Simulation summary

NaCrSe2 (R-3m), +1.5% uniaxial strain along [1-100] by MACE-MPA-0 (machine-learned potential) => energy relative to the unstrained cell 1.201 meV/atom, uniaxial stress, positive in tension 1.204 GPa
VMoSSeTe2 (P3m1) by PBE+D3(BJ) => volume 20.9 Å³ per atom
rock-salt VN (Fm-3m) by WC (remark: doubtful: it includes the strain energy of another functional's geometry) => energy of formation -1.10 eV per atom [experiment: formation enthalpy = -217 kJ/mol (298 K)]
TaInO2 (P-6m2) by PBE => lowest optical phonon at the zone centre (negative if imaginary) 37.52 cm⁻¹
Ni2SnBi (P-6m2), at 4 GPa by r2SCAN => density of states within about 0.4 eV of the Fermi level 0.500 states/eV per atom
AuO2 (R-3m) by r2SCAN (remark: doubtful: it includes the strain energy of another functional's geometry) => energy relative to the Fmmm (form 1) structure -81.18 meV/atom
KScO2 (R-3m), +1.6% isotropic strain within the (0001) plane by LDA => calculated band gap 3.48 eV
ordered AlSe0.625S0.375 (P3m1) by PET-OMat-S+D3(BJ) (machine-learned potential) => energy of formation -0.74 eV per atom
La3FeAl2O9 (P4/mmm), at 8 GPa by PBEsol => lattice constant a 3.742 Å, lattice constant c 11.27 Å, density 7.059 g/cm³, mean distance to the nearest neighbour 2.022 Å, shortest distance from Al to its first shell of neighbours 1.858 Å, longest distance from Al to its first shell of neighbours 1.871 Å
LiCaMg2 (P4/mmm) by PBEsol (remark: without LO-TO splitting) => top optical phonon 321 cm⁻¹
Mg4H7F (Amm2), -0.5% uniaxial strain along [010] by HSE06@PBE => calculated band gap 5.11 eV
Pb2InPO6 (Pmm2) by r2SCAN+rVV10 => mean electron mass 0.32 electron masses
Ca2CdCuS4 (P4/mmm) by LDA => density of states within about 0.2 eV of the Fermi level 0.298 states/eV per atom
rutile HfO2 (P4_2/mnm) by SevenNet-0 (machine-learned potential) => volume 12.7 Å³ per atom [experiment: HfO2 (P21/c): volume = 11.53 Å³/atom (diffraction)]
HfSSe (P3m1), shear strain of +6.75% between the [1-100] and [0001] directions by rev-vdW-DF2 => calculated band gap 0.63 eV
MnPt4Ni3 (P4mm) by PET-OMat-S (machine-learned potential) => bulk modulus 176 GPa
PbHg5S3Se3 (Cm) by LDA (remark: doubtful: it includes the strain energy of another functional's geometry) => energy of formation -0.23 eV per atom
K2AuAsCl6 (Fm-3m) by PET-MAD-S 1.6 (machine-learned potential) => lowest optical phonon at the zone centre (negative if imaginary) -37.76 cm⁻¹
Cd5SnO6, two-dimensional (2D) nanosheet by PBE (remark: doubtful) => electron affinity 3.52 eV
hcp Si (P6_3/mmc) by rev-vdW-DF2 => density of states within about 0.4 eV of the Fermi level 0.415 states/eV per atom, energy relative to the Pm-3m structure 191.0 meV/atom
w-BN (P6_3mc) by r2SCAN => volume 5.9 Å³ per atom [experiment: BN (F-43m): volume = 5.91 Å³/atom (diffraction)]
PbCdS2 (P3m1), external pressure of 1 GPa by WC => calculated band gap 1.08 eV
CoAs2 (Pa-3) by PET-OMat-S (machine-learned potential) => energy relative to the P21/c structure 176.8 meV/atom
ordered Sn0.125Si0.875 (Pmm2), constrained to the GeSi7 lattice by PET-OMAD-S (machine-learned potential) => lowest optical phonon at the zone centre (negative if imaginary) 59.23 cm⁻¹
TlI-type SnS, -1.5% isotropic strain within the (100) plane by PBEsol => volume 22.5 Å³ per atom [experiment: unstrained SnS (Pnma): volume = 24.19 Å³/atom (diffraction)]
CaSnCl4 (P4/nmm), external pressure of 2 GPa by rev-vdW-DF2 => change in volume -7.381 %
HfVRe (Imma), [100] axis strained uniaxially by +2% by PBEsol => density of states within about 0.2 eV of the Fermi level 0.515 states/eV per atom, energy relative to the unstrained cell 4.085 meV/atom, uniaxial stress, positive in tension 4.179 GPa
LiVNbO4 (P4322) by PBE+U => energy of formation -2.69 eV per atom
PtCo2Al6 (P4/mmm), at 8 GPa by PBE => lattice constant a 4.104 Å, lattice constant c 8.028 Å, density 5.832 g/cm³, mean distance to the nearest neighbour 2.428 Å, shortest distance from Al to its first shell of neighbours 2.415 Å, longest distance from Al to its first shell of neighbours 2.902 Å
TaNbO5 (P21/m), +2.25% shear strain between [001] and [010] by optB88-vdW => mean electron mass 0.60 electron masses
GaAl2NP2 (Imm2), constrained to the GaAl2NAs2 lattice by PBE => calculated band gap 0.36 eV
Ni3Zn (Pm-3m) by MACE-MPA-0 (machine-learned potential) => longitudinal speed of sound in a polycrystal 5.365 km/s, transverse speed of sound in a polycrystal 2.778 km/s, elastic Debye temperature 410.6 K